MnGeO4 (Cmmm, No. 65) by DFT (r2SCAN) => cell volume per atom 9.3 Å3/atom
MoO3 (P6_3, No. 173) by HSEsol => cell volume per atom 11.9 Å3/atom; vs experimental value: MoO3 (Pnma): volume = 12.69 Å³/atom (diffraction)
Al2S3 (Pna2_1, No. 33) by DFT (r2SCAN) => cell volume per atom 18.2 Å3/atom
NaTi2Cl9 (P6_3/m, No. 176) by r²SCAN+U+rVV10 => cell volume per atom 24.8 Å3/atom
Sc4BS3 (I4/mmm) by DFT (r2SCAN) => cell volume per atom 17.2 Å3/atom
In4Ge(PF6)4Cl2 (C2, No. 5) by r²SCAN+rVV10 => cell volume per atom 16.8 Å3/atom
ScVO3 (Pnma, No. 62) by hybrid DFT (HSE06) => cell volume per atom 10.3 Å3/atom
Nb4ZnGa9 (Cmmm, No. 65) by DFT (PBEsol) => cell volume per atom 16.7 Å3/atom
Pr8Ni4O17 (C2, No. 5) by DFT (r2SCAN) => cell volume per atom 12.7 Å3/atom
Ti3SnO8 (C2/m) by B3LYP => cell volume per atom 13.4 Å3/atom
MnZn3 (Pnma, No. 62) by DFT (r2SCAN) => cell volume per atom 14.1 Å3/atom; vs experimental value: MnZn3 (Pm-3m): volume = 14.38 Å³/atom (diffraction)
RbAu (Fm-3m, No. 225) by DFT (r2SCAN) => cell volume per atom 42.1 Å3/atom; vs experimental value: RbAu (Pm-3m): volume = 34.64 Å³/atom (diffraction)
Mg5Al16O3 (I4/mmm, No. 139) by DFT (PBEsol) => cell volume per atom 15.2 Å3/atom
VCoSi (F-43m, No. 216) by DFT (r2SCAN) => cell volume per atom 13.0 Å3/atom; vs experimental value: VCoSi (Pnma): volume = 12.23 Å³/atom (293 K, diffraction)
ordered W0.5Mo0.5Se2 (P-6m2, No. 187) by HSE06+D3 => cell volume per atom 19.2 Å3/atom
Li2AlB2 (R-3m) by r²SCAN+rVV10 => cell volume per atom 12.3 Å3/atom
Hf3CN (C2/m) by DFT (r2SCAN) => cell volume per atom 14.3 Å3/atom
FePd2Cu (P4/mmm) by DFT (r2SCAN) => cell volume per atom 13.5 Å3/atom
SrPt2Si (R-3m, No. 166) by DFT (r2SCAN) => cell volume per atom 21.2 Å3/atom
ordered Hf0.5Ti0.5S3 (P-1, No. 2) by rev-vdW-DF2 => cell volume per atom 19.4 Å3/atom
MgZnBr4 (P21/c) by DFT (r2SCAN) => cell volume per atom 28.6 Å3/atom
Zr3Pd (Cmcm) by DFT (r2SCAN) => cell volume per atom 21.2 Å3/atom
TlRh5S8 (C2/m) by DFT (r2SCAN) => cell volume per atom 18.7 Å3/atom
Na9Cu7O8 (Amm2, No. 38) by r²SCAN+U => cell volume per atom 15.4 Å3/atom